Calculated properties

Formula, Space group, System, Method, Remark, Result, experimental value
TaMoCo3Ni3, Pm, -, DFT-PBE, -, volume 11.9 Å³/atom, -
orthorhombic Na3AgS2, Ibam, "biaxially strained by +1% in the (001) plane, cell otherwise fixed", HSE06@PBE, -, calculated Eg (direct) 3.570 eV, -
monoclinic CoTiNi2Ge4, Pm, +2% isotropic strain within the (100) plane, DFT-PBE, -, "electronic density of states near the Fermi level (within about 0.2 eV) 0.529 states/eV per atom; strain energy per atom 2.030 meV per atom; average in-plane normal stress (+ tensile, − compressive) 1.247 GPa", -
orthorhombic MnPtCuNi5, Pmmm, -, SevenNet-0 (machine-learned potential), -, "Hill-averaged shear modulus GH 50.78 GPa; Hill-averaged Young's modulus 138.9 GPa; polycrystalline Poisson's ratio ν (Hill average) 0.368; polycrystalline longitudinal sound velocity 4.772 km s⁻¹; speed of sound (shear waves, polycrystal) 2.183 km s⁻¹; Debye characteristic temperature from elastic data 321.5 K", -
KSrHfBiO6, F-43m, -, HSE06@PBE, -, calculated band-gap energy 3.39 eV, -
orthorhombic barium diiodide, Pnma, +1.5% isotropic strain within the (001) plane, DFT-PBE, without LO-TO splitting, highest-frequency Γ mode without LO–TO splitting 98 cm⁻¹, -
delta-tantalum(III) nitride, -, -, AM05, -, volume 10.4 Å³/atom, TaN (P6/mmm): volume = 11.31 Å³/atom (diffraction)
orthorhombic Co2PtAl, Pmmm, -, DFT-PBE, -, calculated band-gap energy 0.00 eV, -
NiClI, -, atomically thin sheet, DFT-PBEsol, -, total magnetic moment per atom 0.65 μ_B/atom, -
cubic HfNiSi, F-43m, +2.25% [001] uniaxial strain, RPBE, -, calculated band-gap energy 0.63 eV, -
rhombohedral La2ScFeO6, R-3, at 5 GPa, PBEsol+U, -, maximum local spin moment 4.077 μB, -
orthorhombic Pb3HfNb2O9, Cmmm, -0.5% isotropic strain within the (001) plane, DFT-r2SCAN, -, unit-cell parameter a 5.750 Å; unit-cell parameter b 17.20 Å; cell parameter along the c axis 4.092 Å; volumetric mass density 9.275 g/cm³; mean distance to the closest neighbouring atom 2.188 Å; minimum distance from Nb to its nearest neighbors 1.999 Å, -
orthorhombic RuRh, Cmmm, in the RuAg lattice, LAK, -, electronic density of states near the Fermi level (within about 0.2 eV) 1.245 states/eV per atom; average electron speed at the Fermi level 4.838 10⁵ m/s; degree of spin polarisation around EF -9.63 %; maximum local spin moment 1.462 μB, -
trigonal HfZrTiTe6, P3m1, -, PBE+D3(BJ), -, volume 27.3 Å³/atom, -
cubic AsTe, Fm-3m, -0.5% isotropic strain within the (111) plane, DFT-PBEsol, -, volume 24.8 Å³/atom, -
orthorhombic CoFe2Pt4Ni5, Pmm2, -, DFT-r2SCAN, doubtful: it includes the strain energy of another functional's geometry, heat of formation -0.17 eV per atom, -